{"compound": "CsRbAgSb", "space_group": "Ama2", "method": "DFT-HSE06", "calculated smallest valence-to-conduction band gap at the same k-point [eV]": 1.793}
{"compound": "intermetallic PtPd2", "space_group": "Cmcm", "method": "EAM (force field)", "mean atomic volume [Å^3/atom]": 15}
{"compound": "yttrium platinum boride (Y2Pt6B)", "space_group": "Fm-3m", "method": "r²SCAN+rVV10", "electronic density of states near the Fermi level (within about 0.2 eV) [states/eV per atom]": 0.622}
{"compound": "intermetallic IrPtCu", "space_group": "P4/nmm", "method": "DFT-PBEsol", "calculated band gap Eg [eV]": 0.0}
{"compound": "barium iron cobalt oxide (Ba4FeCoO6)", "space_group": "C2/m", "method": "CHGNet 0.3.0 (machine-learned potential)", "vt (polycrystal) [km s⁻¹]": 2.084, "elastic-constant Debye temperature TD [K]": 263.9}
{"compound": "intermetallic AlSc2In", "space_group": "Pmmm", "method": "MS2", "enthalpy of formation [eV atom⁻¹]": -0.5}
{"compound": "Ca3AlO", "space_group": "Pm-3m", "system": "-0.5% uniaxial strain along [110]", "method": "DFT-PBEsol", "remark": "doubtful: the k-mesh, or the interpolation on it, may be too coarse; without LO-TO splitting", "top zone-centre optical mode [cm⁻¹]": 284}
{"compound": "ZnAl2O4 spinel", "space_group": "Fd-3m", "system": "uniaxially strained by -0.75% along [111]", "method": "DFT-r2SCAN", "mean atomic volume [Å^3/atom]": 9, "observed": "unstrained ZnAl2O4 (Fd-3m): volume 9.44 Å³/atom (diffraction)"}
{"compound": "hafnium nickel arsenide (HfNiAs)", "space_group": "P63/mmc", "method": "DFT-PBEsol", "lowest q = 0 optical phonon frequency ν_opt (minus sign if imaginary) [cm⁻¹]": 69.06}
{"compound": "copper tin oxide (Cu2SnO2)", "space_group": "C2/c", "method": "DFT-r2SCAN", "mean atomic volume [Å^3/atom]": 14}
{"compound": "rhodium zinc boride (Rh2ZnB2)", "space_group": "I4/mmm", "method": "HISS+SOC", "calculated band gap Eg [eV]": 0.0}
{"compound": "intermetallic Zr2VTa", "space_group": "R-3m", "method": "DFT-PBEsol", "remark": "not the ground state", "enthalpy of formation [eV atom⁻¹]": 0.2}